First-principles data

DFT-r2SCAN predicts that CaTe (P63/mmc) (at 1.5 GPa, started as NiAs type) has a calculated band gap of 2.0 eV. As measured, CaTe (Fm-3m) at ambient pressure has an optical gap of 4.1 eV. r²SCAN+D3(BJ)-ATM predicts that osmium monoboride (I4<sub>1</sub>md, #109) has a calculated band gap of 0.0 eV. DFT-HSE06 gives KBrCl<sub>2</sub> (P6<sub>3</sub>/mmc, #194) (with the lattice vectors of RbBrCl<sub>2</sub>) a calculated band gap of 3.8 eV. mBEEF gives scheelite lutetium orthovanadate (+1% biaxial strain parallel to (110)) a calculated band gap of 2.9 eV. As measured, unstrained LuVO4 (I41/amd) has a band gap of 3.8 eV (single crystal). TM predicts that Mg<sub>3</sub>CdZn<sub>2</sub>O<sub>6</sub> (P3m1, #156) has a calculated band gap of 0.5 eV. HSE12 predicts that Ta<sub>5</sub>Rh (P4/mmm, #123) (-1% biaxial strain parallel to (001)) has a calculated band gap of 0.0 eV. rev-vdW-DF2 predicts that Se<sub>2</sub>S (C2, #5) (+2.4% biaxial strain parallel to (010)) has a calculated band gap of 0.7 eV. DFT-HSE06 gives W<sub>3</sub>NbRh<sub>2</sub> (Fmm2, #42) a calculated band gap of 0.0 eV. DFT-HSE06 gives Ni<sub>3</sub>Sn (P6<sub>3</sub>/mmc, #194) (-1.6% biaxial strain parallel to (10-10)) a calculated band gap of 0.0 eV. Measurements on unstrained Ni3Sn (P63/mmc) find a band gap of 0 eV (metallic, no gap). PBE0 predicts that BeInAlTeSe3 (P1) has a calculated band gap of 2.8 eV. DFT-PBEsol gives Co<sub>2</sub>PtNi (I4/mmm, #139) (-3% biaxial strain parallel to (100)) a calculated band gap of 0.0 eV. DD-PBE0 gives rhombohedral barium titanate (uniaxial [11-20] strain of +1%) a calculated band gap of 3.7 eV. Measurements on unstrained BaTiO3 (perovskite, P4mm) find a band gap of 3.3 eV (approximate). rev-vdW-DF2 predicts that Ti<sub>2</sub>Al (P6<sub>3</sub>/mmc, #194) has a calculated band gap of 0.0 eV. MS2 predicts that WTiV<sub>2</sub>C<sub>4</sub> (Pmm2, #25) has a calculated band gap of 0.0 eV. DFT-HSE06 gives Ca<sub>4</sub>As<sub>2</sub>BrI (R-3m, #166) (with the lattice vectors of Sr<sub>4</sub>As<sub>2</sub>BrI) a calculated band gap of 2.3 eV. DFT-HSE06 gives LiHfRhSi (F-43m, #216) a calculated band gap of 2.2 eV.